DFT results

DFT-r2SCAN predicts that LaIr2O6 [P-31m] has a shear modulus of 43 GPa and a Young's modulus of 118 GPa.

DFT-HSE06 gives BaCu2O2 [I41/amd] a calculated band gap of 2.58 eV.

Ziman's formula (on r2SCAN's electron-phonon coupling, with PBEsol's spin-orbit correction) gives Ba2PdSn6 [Amm2] (spin-orbit: if heavy) a rise of the phonon-limited resistivity with temperature at 300 K in r2SCAN, with any correction for spin-orbit coupling of 0.339 % per K.

DFT-r2SCAN gives Pm2Ag [P4/mmm] a formation energy of -0.18 eV/atom.

Boltzmann equation in r2SCAN predicts that MgHg2Se3 [Imm2] has a share of the lattice thermal conductivity that is tunnelling between modes at 300 K by the Boltzmann equation in r2SCAN of 14.62 %, a ratio of the best direction's lattice thermal conductivity to the worst's at 300 K by the Boltzmann equation in r2SCAN of 2.09, a lattice thermal conductivity in its worst direction at 300 K by the Boltzmann equation in r2SCAN of 0.47 W/(m K), a mean width of the phonons, as a share of their frequency, at 300 K by the Boltzmann equation in r2SCAN of 7.72 %, a mean lattice thermal conductivity at 300 K by the Boltzmann equation in r2SCAN of 0.71 W/(m K) and a mean lattice thermal conductivity in r2SCAN at 300 K in grains of 20 nm of 0.414 W/(m K).

DFT-r2SCAN gives B6As [R-3m] a shear modulus of 184 GPa and a Young's modulus of 418 GPa.

r2SCAN+U predicts that the (110) surface of CuTaO3 [C2/m] has a surface energy of 0.76 J/m2.

r2SCAN+rVV10 gives Ca2YW2O8(AsO4) [I41/a] a formation energy of -2.84 eV/atom.

DFT-HSE06 predicts that luzonite Cu3AsS4 has a calculated least direct gap of 0.88 eV and a calculated band gap with spin-orbit coupling of 0.71 eV. When it is measured, the band gap is 1.2 eV.

DFT-r2SCAN gives a (10-10)-oriented Y2Zn15Ga2 surface [R-3m] a surface energy of 1.18 J/m2.

Boltzmann equation in the hybrid HSE06 predicts that LiGe2N3 [Cmc21] (temperature: 300) has a mean lattice thermal conductivity at 300 K by the Boltzmann equation in HSE06 of 48.14 W/(m K), a lattice thermal conductivity in its worst direction at 300 K by the Boltzmann equation in HSE06 of 37.63 W/(m K), a ratio of the best direction's lattice thermal conductivity to the worst's at 300 K by the Boltzmann equation in HSE06 of 1.51, a mean width of the phonons, as a share of their frequency, at 300 K by the Boltzmann equation in HSE06 of 0.45 % and a share of the lattice thermal conductivity that is tunnelling between modes at 300 K by the Boltzmann equation in HSE06 of 0.41 %.

DFT-r2SCAN gives a (012)-oriented LiSbO3 surface [Pnna] a surface energy of 1.29 J/m2.

DFT-r2SCAN gives SrGa2(SeO3)4 [P-1] a density of 4.66 g/cm³, an energy above competing phases of -16 meV/atom and a cohesive energy of 4.20 eV/atom.

DFT-r2SCAN predicts that a (210)-oriented TaTc surface [Pm-3m] has a work function of 4.06 eV.

DFT-r2SCAN predicts that ordered Mg0.75Cd0.25S [P-43m] has a volume of 23.2 Å³/atom.

DFT-r2SCAN predicts that LaYTe3 [Cmcm] has a shear modulus of 19 GPa and a Young's modulus of 52 GPa.

r2SCAN with the gap of HSE06, with independent particles predicts that Ca2CdAs2 [Cmc21] has a highest principal long-wave refractive index of 3.10 and an energy of the single oscillator that stands for its dispersion of 3.7 eV.

r2SCAN+DMFT at 600 K with a fixed double counting predicts that Zr2Fe2Ni5 [C2/m] (double counting: fixed, bands: r2scan, kelvin: 600) has a resistivity's change with a tenth of the assumed scattering rate of 15 % and a paramagnet's electronic thermal conductivity at 600 K by DMFT of 14.4 W/(m K).

Boltzmann equation in r2SCAN, with As's mass set to 31 gives ordered BeGeAs0.5P1.5 [C2] (temperature: 300, mass of: As, mass: 31.0) a share of the lattice thermal conductivity that is tunnelling between modes at 300 K by the Boltzmann equation in r2SCAN, with one element's mass changed of 0.14 %, a share of the heat-carrying phonons' scattering that is by four-phonon collisions at 300 K by the Boltzmann equation in r2SCAN, with one element's mass changed of 5.3 %, a free path beyond which half of the heat is carried at 300 K by the Boltzmann equation in r2SCAN, with one element's mass changed of 442.4 nm, a lattice thermal conductivity along a at 300 K by the Boltzmann equation in r2SCAN, with one element's mass changed of 58.14 W/(m K), a lattice thermal conductivity along b at 300 K by the Boltzmann equation in r2SCAN, with one element's mass changed of 56.76 W/(m K) and a lattice thermal conductivity along c at 300 K by the Boltzmann equation in r2SCAN, with one element's mass changed of 54.04 W/(m K).

Boltzmann equation in r2SCAN, with Sr's mass set to 137.3 predicts that Sr3Si2As4 [C2/c] (temperature: 300, mass of: Sr, mass: 137.3) has a mean lattice thermal conductivity at 300 K by the Boltzmann equation in r2SCAN, with one element's mass changed of 2.38 W/(m K), a lattice thermal conductivity in its best direction at 300 K by the Boltzmann equation in r2SCAN, with one element's mass changed of 2.75 W/(m K), a lattice thermal conductivity in its worst direction at 300 K by the Boltzmann equation in r2SCAN, with one element's mass changed of 2.16 W/(m K), a ratio of the best direction's lattice thermal conductivity to the worst's at 300 K by the Boltzmann equation in r2SCAN, with one element's mass changed of 1.27, a mean lattice thermal conductivity with one isotope of each element at 300 K by the Boltzmann equation in r2SCAN, with one element's mass changed of 2.40 W/(m K) and a mean width of the phonons, as a share of their frequency, at 300 K by the Boltzmann equation in r2SCAN, with one element's mass changed of 1.20 %.

DFT-r2SCAN predicts that a (010)-oriented Mg2CdSe3 surface [Cc] has a surface energy of 0.46 J/m2.

DFT-PBEsol gives Ni3InGa2 [P6/mmm] a bulk modulus of 139 GPa.

r2SCAN+rVV10 gives Mg3SeS2 [P-3m1] (temperature: 300) a lattice thermal conductivity in its best direction at 300 K by the Boltzmann equation in r2SCAN of 6.58 W/(m K), a mean lattice thermal conductivity with one isotope of each element at 300 K by the Boltzmann equation in r2SCAN of 6.48 W/(m K), a share of the heat-carrying phonons' scattering that is by four-phonon collisions at 300 K by the Boltzmann equation in r2SCAN of 11.0 %, a free path beyond which half of the heat is carried at 300 K by the Boltzmann equation in r2SCAN of 15.1 nm, a lattice thermal conductivity along a at 300 K by the Boltzmann equation in r2SCAN of 6.58 W/(m K) and a lattice thermal conductivity along b at 300 K by the Boltzmann equation in r2SCAN of 6.58 W/(m K).

DFT-r2SCAN gives YAl3Ge3 [P63/mmc] a root-mean-square Fermi velocity of 4.91 10⁵ m/s, a plasma frequency along a of 1.95 eV, a plasma frequency along b of 1.95 eV and a plasma frequency along c of 1.97 eV.